DFT results

GaAlAsSb (P3m1), -1.6% uniaxial strain along [0001]
functional: GW (G0W0@PBE)
theoretical smallest direct gap: 0.748 eV

Ga$_{3}$AlO$_{6}$ (Cm, No. 8), under 3 GPa
functional: rVV10
theoretical smallest direct gap: 2.836 eV
experiment: Al0.5Ga1.5O3 (alloy, monoclinic beta, C2/m): band gap 5.15 eV (film, XPS energy loss onset)

spinel Y$_{2}$CdS$_{4}$, +0.5% equibiaxial strain in (001)
functional: HSE06@PBE
theoretical smallest direct gap: 2.128 eV

InGaAs2 (P3m1)
functional: HSE06
theoretical smallest direct gap: 0.429 eV
experiment: Ga0.5In0.5As (alloy, F-43m): band gap 0.81 eV

GeO2 (C2/c)
functional: mBJ
theoretical smallest direct gap: 5.843 eV
experiment: GeO2 (rutile, P42/mnm): band gap 4.68 eV (10 K, optical absorption)

CsRbCl$_{2}$ (P4/mmm, No. 123)
functional: HSE06
theoretical smallest direct gap: 6.158 eV

InGa$_{2}$As$_{3}$ (Imm2, No. 44), under 2 GPa
functional: HSE06
theoretical smallest direct gap: 1.155 eV

hexagonal BN, under uniaxial strain of +3% in the [0001] direction, other dimensions fixed
functional: HSE06
theoretical smallest direct gap: 4.997 eV
experiment: BN (hexagonal (h-BN), P63/mmc): smallest direct gap 6.4 eV (film, 300 K, photocurrent spectroscopy)